crystal, symmetry, case, observed, functional, result
O3V, "C2/m, #12", "(100) surface, terminated by VO2 over O, from the bulk band edges", -, r²SCAN+rVV10, E_vac − E_CBM 6.7 eV
ordered Cd0.5Zn0.5S, "Pmc21, #26", "(110) surface, terminated by CdZnS2 over CdZnS2, from the bulk band edges", -, HSE06, E_vac − E_CBM 4.0 eV
Br2Zn, "I41/acd, #142", In replacing Zn, -, r²SCAN+rVV10 with HSE06 band edges, ZPL position for hole capture by a center of charge 0 2.80 eV; E_rel (h⁺ capture at q = 0) 0.83 eV; average phonon energy for hole capture in charge state 0 19 meV; Huang–Rhys factor (lower bound) for hole capture in the 0 charge state 44.2; classical activation energy for non-radiative capture of a hole by the defect with charge 0 1.18 eV; luminescence band maximum for radiative capture of a hole by the defect with charge 0 1.98 eV
Ba4Ga2O7, "P21/c, #14", -, volume = 17.47 Å³/atom (diffraction), r2SCAN, cell volume per atom 17 Å³/atom